Simulation summary

1. ScIn2GaO6 [R3]: DFT-PBEsol computed minimum direct band gap 2.314 eV
2. trigonal ordered In₀.₇₅Ga₀.₂₅Se₀.₇₅S₀.₂₅ [No. 156], -1.6% (0001) biaxial strain: PBE+D3(BJ) out-of-plane strain ε_⊥ for the (0001) orientation 1.094 %
3. hexagonal close-packed tantalum: MS2 volume 18.1 A^3/atom [measured: Ta (P-421m): volume 18.44 Å³/atom (295 K, diffraction)]
4. trigonal Al₂Zn [No. 164], -1% (0001) biaxial strain: DFT-r2SCAN (remark: doubtful: the k-mesh, or the interpolation on it, may be too coarse; without LO-TO splitting) maximum zone-center phonon frequency (no LO-TO splitting) 289 cm⁻¹
5. monoclinic cadmium metastannate [No. 12], -2% (010) biaxial strain: DFT-PBE lattice constant a 13.69 angstrom, lattice parameter b 3.381 angstrom, cell parameter along the c axis 6.368 angstrom, theoretical density 6.524 g/cm³, average distance from each atom to its closest neighbor 2.057 angstrom, shortest Cd nearest-neighbour distance 2.145 angstrom [measured: unstrained CdSnO3 (perovskite type, Pnma): density 7.615 g/cm³ (X-ray cell volume)]
6. Cd5STe4 [R3m], -1.6% uniaxial strain along [11-20]: DFT-PBEsol lattice constant a 4.506 angstrom, cell parameter along the c axis 55.33 angstrom, theoretical density 5.724 g/cm³, average distance from each atom to its closest neighbor 2.717 angstrom, shortest Te nearest-neighbour distance 2.780 angstrom, maximum distance from Te to its first-shell neighbors 2.814 angstrom
7. tetragonal HgBa₂H₆ [No. 139]: PET-OMAD-S (machine-learned potential) VRH shear modulus G 20.85 GPa, modulus of elasticity (Hill average) 51.81 GPa, single-crystal elastic constant C11 70.22 GPa, single-crystal elastic constant C12 7.95 GPa, single-crystal elastic constant C13 25.28 GPa, single-crystal elastic constant C33 45.47 GPa
8. orthorhombic In₂Ag₈AuSb [No. 38], -0.8% (001) biaxial strain: MACE-MPA-0 (machine-learned potential) volume 19.5 A^3/atom
9. monoclinic AlNbO4 [C2/m], +1% uniaxial strain along [100]: DFT-PBE maximum distance from Al to its first-shell neighbors 1.995 angstrom, mean strain normal to the load axis -0.286 %
10. rhombohedral AlGaScInO₆ [No. 146]: DFT-PBE volume 11.0 A^3/atom
11. lead(II) oxide, two-dimensional crystal, uniaxial strain of +3% in the sheet plane, transverse to the shortest primitive vector: DFT-PBEsol ionization potential (IP) 4.71 eV
12. orthorhombic iron disulfide [No. 58], same cell size and shape as FeSe₂: DFT-PBEsol computed band gap 0.40 eV
13. tetragonal CdMg₂Cu₃Sb₄ [No. 111], external pressure of 2 GPa: DFT-PBEsol volume 23.3 A^3/atom
14. palladium: DFT-PBE incompressibility 170 GPa [measured: bulk modulus 180.8 GPa (300 K)]
15. rhombohedral GaInNAs [No. 160]: DFT-PBE lowest q = 0 optical phonon frequency ν_opt (minus sign if imaginary) 49.90 cm⁻¹
16. Na3CaBiSe4 [P-43m]: DFT-PBEsol (remark: without LO-TO splitting) maximum zone-center phonon frequency (no LO-TO splitting) 255 cm⁻¹